[DFT (PBEsol)] Pd₂LaSi₂ [I4/mmm]: density of states within about 0.2 eV of the Fermi level = 0.505 states/eV per atom
[DFT (PBEsol)] L10 FePt [P4/mmm], under biaxial strain of -4.5% in the (110) plane (remark: not the ground state): volume = 12.8 Å³ per atom [lab value: unstrained FePt (P4/mmm): volume 13.80 Å³/atom (diffraction)]
[DFT (PBE)] In₂Ag₉Au [Cmmm], under biaxial strain of +2.4% in the (001) plane: density of states within about 0.4 eV of the Fermi level = 0.303 states/eV per atom, mean in-plane stress, positive in tension = 0.670 GPa
[CHGNet 0.3.0 (machine-learned potential)] NiAl3 [R-3m], -0.75% biaxial strain in the (0001) plane: volume = 14.3 Å³ per atom
[SCAN] ReTe2 [P63/mmc] (remark: doubtful: it includes the strain energy of another functional's geometry): energy of formation = 0.20 eV per atom
[DFT (PBEsol)] Ru₆LaLuGe₄ [P6/mmm], under 3 GPa: density of states within about 0.4 eV of the Fermi level = 0.883 states/eV per atom
[r2SCAN meta-GGA] TiS₂ [Pca2₁]: volume = 17.4 Å³ per atom [lab value: TiS2 (C2/m): volume 39.12 Å³/atom (diffraction)]
[DFT (PBE)] GaIn₃O₆ [R3]: mean electron mass = 0.15 electron masses
[DFT (PBEsol)] LiPtCdGa [F-43m]: energy of formation = -0.51 eV per atom
[SevenNet-0 (machine-learned potential)] GaFeO3 [Pm-3m]: volume = 11.1 Å³ per atom
[r2SCAN meta-GGA] Ir, under 10 GPa: lattice constant a = 3.821 Å, density = 22.89 g/cm³, mean distance to the nearest neighbour = 2.702 Å, shortest distance from Ir to its first shell of neighbours = 2.702 Å, longest distance from Ir to its first shell of neighbours = 2.702 Å, change in volume = -2.447 % [lab value: Ir (Fm-3m) at ambient pressure: a = 3.83 Å; Ir (ccp, Fm-3m) at ambient pressure: density 22.65 g/cm³ (293 K)]
[r²SCAN+D3(BJ)-ATM] LaLuAl2O6 [P4/mmm] (remark: doubtful): hole mass (harmonic mean over directions) = 0.871 m_e
[PET-OMat-S (machine-learned potential)] NbTaC [P3m1], under biaxial strain of +3% in the (10-10) plane: energy relative to the unstrained cell = 31.03 meV/atom, mean in-plane stress, positive in tension = 11.55 GPa
[DFT (PBE)] GaAgY₂ [P4/mmm], under 6 GPa: volume = 21.9 Å³ per atom
[DFT (PBEsol)] Si₃C [P-4m2], under biaxial strain of +1.2% in the (001) plane: volume = 14.8 Å³ per atom
[r2SCAN meta-GGA] CrMo₂WN₄ [P3m1], under biaxial strain of -1.5% in the (0001) plane (remark: doubtful): density of states within about 0.2 eV of the Fermi level = 0.427 states/eV per atom
[CHGNet 0.3.0 (machine-learned potential)] MoTa₄C₅ [R-3m], under biaxial strain of -1.5% in the (10-10) plane: energy relative to the unstrained cell = 3.761 meV/atom, mean in-plane stress, positive in tension = -3.694 GPa
[PW91] Fe [Fm-3m]: density of states at the Fermi level = 1.601 states/eV per atom, mean Fermi velocity = 3.877 10⁵ m/s, spin polarisation near the Fermi level = -11.61 %
[DFT (PBEsol)] alpha-NaBH4 [F-43m] (remark: without LO-TO splitting): top optical phonon = 2392 cm⁻¹ [lab value: NaBH4 (crystalline NaBH4, Fm-3m): highest zone-centre phonon 2330 cm⁻¹ (powder, Raman spectroscopy)]
[MACE-MPA-0 (machine-learned potential)] Al₃YSc₂O₉ [Cmmm]: volume = 9.9 Å³ per atom
[MEAM (force field)] L11 CoPt [R-3m], -4.5% uniaxial strain along [0001]: volume = 13.4 Å³ per atom [lab value: unstrained CoPt (P4/mmm): volume 13.34 Å³/atom (diffraction)]
[optB88-vdW] GaInScN₃ [Imm2]: volume = 14.3 Å³ per atom
[r2SCAN meta-GGA] MoWSTe₃ [P-3m1] (remark: doubtful: so small a gap may close between the k-points): calculated band gap = 0.03 eV
[DFT (PBE)] CsMnAs2Te7 [C2]: net moment = 0.25 μB per atom